Calculated properties

Within GFN1-xTB (tight binding), InGa5P3As3 [Pm] (+3% [001] uniaxial strain) is found to have a cell volume per atom of 24 Å³/atom.
CuBiS2 [P3m1] (at a pressure of 2 GPa) was studied in PET-MAD-S 1.6 (machine-learned potential), where its cell volume per atom equals 23 Å³/atom. In experiments on CuBiS2 (Pnma) at ambient pressure, the volume is 21.85 Å³/atom (diffraction).
Cs3Cu8Se6 [C2/m] (under biaxial strain of -0.5% in the (001) plane) was studied in PET-OMat-S (machine-learned potential), where its cell volume per atom equals 23 Å³/atom. Experimentally, unstrained Cs3Cu8Se6 (C2/m) has a volume of 22.98 Å³/atom (diffraction).
rock-salt SnTe [Fm-3m] was studied in rSCAN, where its cell volume per atom equals 32 Å³/atom. In experiments on it, the volume is 31.11 Å³/atom (diffraction).
Within PET-MAD-S 1.6 (machine-learned potential), Ba2NbSnO6 [P4/mmm] (under biaxial strain of -0.75% in the (001) plane) is found to have a cell volume per atom of 14 Å³/atom.
AuCuAl4 [Cccm] (+1.2% uniaxial strain along [100]) was studied in PBE, where its cell volume per atom equals 16 Å³/atom.
Ge3Si3N8 [C2] was studied in MACE-MPA-0 (machine-learned potential), where its cell volume per atom equals 11 Å³/atom.
Within PET-OMat-S+D3(BJ) (machine-learned potential), Sb2S3 [R-3m] (+1.2% biaxial strain in the (0001) plane) is found to have a cell volume per atom of 24 Å³/atom. As measured, unstrained Sb2S3 (Pnma) has a volume of 24.33 Å³/atom (225 K, diffraction).
Sc2GeSiO7 [Cm] was studied in MACE-MPA-0+D3(BJ) (machine-learned potential), where its cell volume per atom equals 12 Å³/atom.
Sn2CGe [Pmm2] was studied in PBE, where its cell volume per atom equals 23 Å³/atom.
Within PBE, W2Mo [Fmmm] (-1.5% [100] uniaxial strain) is found to have a cell volume per atom of 16 Å³/atom.
Within PET-MAD-S 1.6 (machine-learned potential), Co2PdNiGe4 [Pm] (+0.75% biaxial strain in the (001) plane) is found to have a cell volume per atom of 14 Å³/atom.
Within r²SCAN, LiMnVF6 [P42nm] (under biaxial strain of -1.5% in the (110) plane) is found to have a cell volume per atom of 11 Å³/atom. Experiment gives unstrained LiMnVF6 (P42nm) a volume of 11.72 Å³/atom (293 K, diffraction).
ZrRuBi [P-62m] (at a pressure of 2 GPa) was studied in PBEsol, where its cell volume per atom equals 19 Å³/atom.
WC-type niobium nitride (at a pressure of 8 GPa) was studied in PET-OMat-S (machine-learned potential), where its cell volume per atom equals 11 Å³/atom. Experimentally, NbN (P-6m2) at ambient pressure has a volume of 10.44 Å³/atom (diffraction).
Mg2Pt3Zn [R-3m] was studied in PBE, where its cell volume per atom equals 17 Å³/atom.
Within rigid-ion Morse (force field), MgCoO2 [P3m1] is found to have a cell volume per atom of 12 Å³/atom.
CuAu-ordered copper indium diselenide (at a pressure of 2 GPa) was studied in SCAN, where its cell volume per atom equals 24 Å³/atom. Experiment gives CuInSe2 (I-42d) at ambient pressure a volume of 24.26 Å³/atom (diffraction).
LiBaLaTeO6 [F-43m] (at a pressure of 16 GPa) was studied in r²SCAN, where its cell volume per atom equals 12 Å³/atom.
GaBPAs [P3m1] was studied in r2SCAN+D4, where its cell volume per atom equals 17 Å³/atom.
orthorhombic barium metaplumbate (+0.5% [100] uniaxial strain) was studied in PET-OMAD-S (machine-learned potential), where its cell volume per atom equals 16 Å³/atom. Experiment gives unstrained BaPbO3 (Imma) a volume of 15.44 Å³/atom (diffraction).
Within r²SCAN, In5AlP5As [P3m1] (+1.6% [1-100] uniaxial strain) is found to have a cell volume per atom of 25 Å³/atom.
Within vdW-DF-cx, PtSTe [P3m1] (at a pressure of 0.5 GPa) is found to have a cell volume per atom of 21 Å³/atom.
HgCdSe2 [P3m1] was studied in PBEsol, where its cell volume per atom equals 29 Å³/atom.
Within SevenNet-l3i5 (machine-learned potential), Ba2TiSnO6 [P4/mmm] (at 12 GPa) is found to have a cell volume per atom of 13 Å³/atom.
In4Te2SeS [P3m1] (under biaxial strain of +3% in the (0001) plane) was studied in PET-MAD-S 1.6+D3(BJ) (machine-learned potential), where its cell volume per atom equals 33 Å³/atom.
Within r²SCAN, CaPbHf2O6 [P4/mmm] is found to have a cell volume per atom of 14 Å³/atom.
Within LDA, Li2AgSn [F-43m] is found to have a cell volume per atom of 16 Å³/atom. Experimentally, Li2AgSn (F-43m) has a volume of 17.58 Å³/atom (diffraction).
Within PET-OMat-S (machine-learned potential), Co2AgPd [P2/m] (+1% [001] uniaxial strain) is found to have a cell volume per atom of 14 Å³/atom.
Within PET-OMat-S (machine-learned potential), PbSc2SnO6 [P4/mmm] is found to have a cell volume per atom of 14 Å³/atom.
SbTe [P63/mmc] (starting from the NiAs-type structure) was studied in PBEsol, where its cell volume per atom equals 29 Å³/atom.
WMo [Cmme] (+1% biaxial strain in the (010) plane) was studied in PBE, where its cell volume per atom equals 16 Å³/atom.